{"compound": "orthorhombic AuLi3Se2", "space_group": "#67", "method": "GGA-PBE", "remark": "doubtful", "hole mass (harmonic mean over directions) [m_e]": 1.990}
{"compound": "trigonal CaBe2N2", "space_group": "#164", "method": "GW (G₀W₀@LDA)", "calculated smallest direct gap [eV]": 4.720}
{"compound": "HfZr2NbO8", "space_group": "P-4m2", "method": "PET-OMat-S (machine-learned potential)", "shear modulus (Hill average) [GPa]": 50.42, "Young's modulus (Hill average) [GPa]": 137.4, "elastic constant C11 [GPa]": 344.9, "elastic constant C12 [GPa]": 207.0, "elastic constant C13 [GPa]": 54.45, "elastic constant C33 [GPa]": 249.4}
{"compound": "trigonal CdHgZn2S4", "space_group": "#156", "system": "+3% biaxial strain in the (0001) plane", "method": "Stillinger-Weber (force field)", "energy relative to the unstrained cell [meV/atom]": 17.33, "mean in-plane stress, positive in tension [GPa]": 3.915}
{"compound": "4H-Cu", "space_group": "#194", "system": "+1.5% uniaxial strain along [11-20], other dimensions held", "method": "EAM (force field)", "energy relative to the unstrained cell [meV/atom]": 1.731, "uniaxial stress, positive in tension [GPa]": 3.046}
{"compound": "wurtzite GaP", "space_group": "P63mc", "system": "+2% biaxial strain in the (10-10) plane", "method": "vdW-DF-cx", "volume [Å³/atom]": 21.4, "lab value": "unstrained GaP (F-43m): volume 20.24 Å³/atom (diffraction)"}
{"compound": "tetragonal Si2CGe", "space_group": "#122", "system": "-1% biaxial strain in the (001) plane", "method": "LDA", "lowest optical phonon at the zone centre (negative if imaginary) [cm⁻¹]": 154.7}
{"compound": "RuPdZnPb", "space_group": "P4mm", "method": "LDA", "density of states within about 0.2 eV of the Fermi level [states/eV per atom]": 0.422, "mean Fermi velocity [10⁵ m/s]": 4.921}
{"compound": "cubic HfV3N4", "space_group": "#221", "method": "GGA-PBE", "density of states within about 0.2 eV of the Fermi level [states/eV per atom]": 0.823}
{"compound": "trigonal Ge2Al2Te5", "space_group": "#164", "method": "rVV10", "remark": "doubtful", "density of states within about 0.2 eV of the Fermi level [states/eV per atom]": 0.124}
{"compound": "trigonal ZnCdHg2S2Te2", "space_group": "#156", "system": "-1% biaxial strain in the (0001) plane", "method": "Stillinger-Weber (force field)", "volume [Å³/atom]": 27.5}
{"compound": "trigonal Cu2InGaO4", "space_group": "#164", "method": "GGA-PBEsol", "remark": "without LO-TO splitting", "top optical phonon [cm-1]": 725}
{"compound": "monoclinic Zr3Ti2N5", "space_group": "#12", "method": "MACE-MPA-0 (machine-learned potential)", "energy of formation [eV/atom]": -1.70}
{"compound": "trigonal Mg3Zn3STe5", "space_group": "#156", "method": "PET-OMat-S+D3(BJ) (machine-learned potential)", "elastic constant C44 [GPa]": 12.82, "Poisson's ratio (Hill average)": 0.342, "longitudinal speed of sound in a polycrystal [km/s]": 3.845, "transverse speed of sound in a polycrystal [km/s]": 1.886, "elastic Debye temperature [K]": 206.0}
{"compound": "CdSeMoO6", "system": "sheet, -3% biaxial strain in its plane", "method": "r²SCAN", "ionization energy [eV]": 8.90}
{"compound": "monoclinic Sr2RuSnO6", "space_group": "#12", "method": "r2SCAN+rVV10", "density of states within about 0.2 eV of the Fermi level [states/eV per atom]": 0.427, "spin polarisation near the Fermi level [%]": -99.99, "largest spin moment on one atom [μB]": 1.488}